At the DFT (r2SCAN) level, Cs2KNaOI2 (space group #71) (+1.2% biaxial strain in the (001) plane) shows a volume of 38.8 Å³/atom. According to r²SCANh, w-aluminum nitride has a volume of 10.3 Å³/atom. In experiments on AlN (P63mc), the volume is 10.43 Å³/atom (diffraction).